Ti3Zn2Ga [Cmmm] / r2SCAN+rVV10 / net magnetic moment μ: 0.00 Bohr magnetons per atom
YCo3B2 [P6/mmm] / DFT (PBEsol) / volume: 10.5 Å³ per atom; vs experiment: volume 11.01 Å³/atom (diffraction)
MgSc6Si2Se14 [P3] / r2SCAN meta-GGA / ρ: 4.79 g/cc / energy relative to the most stable decomposition products: 125 meV per atom / crystal binding energy relative to isolated atoms: 4.50 eV atom⁻¹
Li5Fe7O12 [C2] / r2SCAN+U / maximum local magnetic moment: 3.96 Bohr magnetons / μ0M: 0.69 T / energy advantage of parallel spin alignment over the best alternative arrangement: -61 meV per magnetic atom
CaB2C6 [Cmmm] / r2SCAN meta-GGA / shear modulus: 84 GPa / Young's modulus (Y): 210 GPa
Ga2Hf5N3 [R-3m] / r2SCAN meta-GGA / volume: 14.6 Å³ per atom
Cu2ZnSiTe2Se2 [P1] / r2SCAN+rVV10 / ρ: 5.62 g/cc / energy relative to the most stable decomposition products: 32 meV per atom / crystal binding energy relative to isolated atoms: 3.48 eV atom⁻¹
Ti6InSb [Pm-3] / r2SCAN+DMFT at 600 K with a fixed double counting, paramagnetic / charge gap of the paramagnetic DMFT solution: 0.0 eV / DMFT quasiparticle mass enhancement m*/mb: 1.34 / DMFT electronic specific heat coefficient per formula unit: 37.3 mJ/(mol K²) / largest equal-time local moment along one axis in DMFT: 1.66 Bohr magnetons / largest screened local moment along one axis from paramagnetic DMFT: 0.30 Bohr magnetons
Ba3Fe2O6 [I4/mmm] / r2SCANh / net magnetic moment μ: 0.00 Bohr magnetons per atom
kesterite-type Cu2ZnSiTe4 / HSE06+D3 / theoretical energy band gap: 1.46 eV; vs experiment: Cu2ZnSiTe4 (stannite, I-42m): band gap 1.47 eV (300 K, direct)
α-PbAlO(BO3), (101) surface / r2SCAN meta-GGA / E_vac − E_VBM: 5.42 eV
CuBSeS [Cc] / r2SCAN meta-GGA / K0: 109 GPa
LaFe4Sb12 [Im-3] / r2SCAN meta-GGA / maximum local magnetic moment: 1.13 Bohr magnetons / μ0M: 0.00 T / absolute DOS spin polarization at EF: 0.00 % / energy advantage of parallel spin alignment over the best alternative arrangement: -16 meV per magnetic atom
MgGeF6 [R-3] / r2SCAN+rVV10 / shear modulus: 43 GPa / Young's modulus (Y): 93 GPa
SrNiSi3 [I4mm] / r2SCAN meta-GGA / shear strain at maximum shear stress: 22 % / ideal strength τ_max for (001)[100] shear: 11.86 GPa
Ti2AsTe2 [R-3m] / r2SCAN+DMFT at 600 K with a fixed double counting, paramagnetic / charge gap of the paramagnetic DMFT solution: 0.0 eV / DMFT quasiparticle mass enhancement m*/mb: 1.19 / DMFT electronic specific heat coefficient per formula unit: 6.3 mJ/(mol K²) / equal-time local moment from DMFT: 1.539 Bohr magnetons / long-lived local magnetic moment (DMFT): 0.08 Bohr magnetons
ZrMnGe [Pnma] / r2SCAN meta-GGA / net magnetic moment μ: 0.00 Bohr magnetons per atom
YScO3 [Pnma], (010) surface / r2SCAN meta-GGA / γ_surf: 1.43 J m⁻²
(11-1)-oriented TiGeSi surface [C2/c] / r2SCAN meta-GGA / γ_surf: 1.34 J m⁻²
(110)-oriented Sc4NiAu3 surface [P4/mmm], without spin polarization / r2SCAN meta-GGA / γ_surf: 1.22 J m⁻²
YCu [Cmcm] / r2SCAN meta-GGA / K0: 70 GPa; vs experiment: YCu (Pm-3m): bulk modulus 70.1 GPa (single crystal, from measured single-crystal elastic constants)
YSc(BO3)2 [R-3] / r2SCAN meta-GGA / shear modulus: 70 GPa / Young's modulus (Y): 184 GPa
Te3Se [C2/m], (110) surface / r2SCAN+rVV10 / γ_surf: 0.20 J m⁻²
CaRh2O4 [Pnma] / HSE06 hybrid DFT / theoretical energy band gap: 2.78 eV
MgCdGe2P4 [I-4] / r2SCAN meta-GGA / ρ: 3.79 g/cc / energy relative to the most stable decomposition products: 0 meV per atom / crystal binding energy relative to isolated atoms: 3.30 eV atom⁻¹
Cu3PSe3S [Cm] / HSE06 hybrid DFT / net magnetic moment μ: 0.00 Bohr magnetons per atom
α-Li3VF6 / the RPA on the spins' coupling (on r2SCAN+U's orbitals) (remark: too small to rank the orders) / RPA ferromagnetic stabilization energy: 0.0 meV per magnetic atom
Fe6GaSi [P4/mmm] / r2SCAN meta-GGA / ρ: 7.65 g/cc / energy relative to the most stable decomposition products: 35 meV per atom / crystal binding energy relative to isolated atoms: 4.57 eV atom⁻¹ / D(EF): 0.59 per eV per atom
NiMnF6 [R-3] / HSE06 hybrid DFT / volume: 12.2 Å³ per atom
(114)-oriented La3Pd4Zn4 surface [Immm] / r2SCAN meta-GGA / vacuum work function: 3.33 eV
(112)-oriented scheelite SrWO4 surface [I4_1/a] / r2SCAN meta-GGA / γ_surf: 0.64 J m⁻²
Th2OsSn [Fm-3m] / r2SCAN+rVV10 / heat of formation: -0.07 eV atom⁻¹